Computed values

Within r²SCAN, SrLa₃Sc₂Mg₂Ge₄H₃ (#129) is found to have a magnetization M of 0.00 μB per atom.
Within r²SCAN, BeB₂ON₂ (#36) is found to have a magnetization M of 0.00 μB per atom.
A (301) slab of Fe₄Co₅ (#139) was studied in r²SCAN, where its surface energy γ equals 2.60 J/m^2.
Within r²SCAN, LaInTiO₅ (#62) is found to have an atomic volume of 13.9 Å3/atom.
CsKLi₄Se₂S (#129) was studied in HSEsol, where its theoretical smallest valence-to-conduction band separation at the same k-point equals 3.24 eV, its theoretical SOC-corrected band gap equals 3.13 eV, its D_calc equals 3.26 g/cm^3 and its ΔE vs. competing phases equals 33 meV per atom.
tristrontium silicate (Sr₃SiO₅) (#130) was studied in GGA-PBEsol, where its atomic volume equals 14.3 Å3/atom. As measured, it has a volume of 14.32 Å³/atom (diffraction).
Within r²SCAN, the (11-20) surface of PbMgAl2Mo3O11 (P63mc) is found to have an ionization potential (IP) of 5.24 eV.
ordered In₂Se₁.₅S₁.₅ (#109) was studied in r²SCAN, where its atomic volume equals 26.4 Å3/atom.
Within r²SCAN, yttrium orthoaluminate (YAlO₃) (#57) is found to have a magnetization M of 0.00 μB per atom.
The (0001) surface of Zr12Ta5C16O2 (P-3m1) was studied in r²SCAN, where its surface energy γ equals 0.15 J/m^2.
Ti₂Ge₃N (#194) was studied in GGA-PBEsol, where its shear modulus μ equals 51 GPa and its Young's modulus (Y) equals 132 GPa.
sodium orthovanadate (Na₃VO₄) (#2) was studied in r²SCAN, where its D_calc equals 2.90 g/cm^3, its ΔE vs. competing phases equals 8 meV per atom and its E_coh equals 4.74 eV per atom. Measurements on Na3VO4 (cubic) find a density of 2.722 g/cm³.
Within r²SCAN+U+rVV10, a neutral O vacancy in Mg3CoO4 (Pm-3m) is found to have a total magnetic moment difference (cell with one vacancy minus perfect cell) of 0.00 Bohr magnetons.
Within r²SCAN+rVV10, a (105) slab of Ca₃SnTe₄ (#139) is found to have a surface energy γ of 0.55 J/m^2.
The (011) surface of LiAl2TaW2N6 (Cmcm) was studied in r²SCAN, where its surface energy γ equals 2.89 J/m^2.
A (041) slab of AcSnGe (#63) was studied in LDA, where its surface energy γ equals 0.76 J/m^2.
Cs₂ZnO₂ (#72) was studied in r²SCAN+rVV10, where its magnetization M equals 0.00 μB per atom.
Within r²SCAN, copper iron sulfide (CuFeS₂) (#26) is found to have an E_f of -0.53 eV per atom. When CuFeS2 (tetragonal, I-42d) is measured, the formation enthalpy is -190.4 kJ/mol (298 K).
Li₃Zr₁₂O₈N₈ (#166) was studied in r²SCAN, where its bulk modulus K equals 138 GPa.
LiCaAs (#62) was studied in r²SCAN+rVV10, where its atomic volume equals 20.2 Å3/atom.
Within r²SCAN, Li₂Zr₃N₄ (#186) is found to have an atomic volume of 11.1 Å3/atom.
Within HSE06, LiAgZn₄Al₂O₈ (#7) is found to have a theoretical bandgap energy of 2.94 eV.
Sr2FeO3F (P4/nmm) was studied in r²SCAN+U, where its E_f equals -2.91 eV per atom.
Heusler MgNi2In (Fm-3m) was studied in r²SCAN, where its E_f equals -0.18 eV per atom.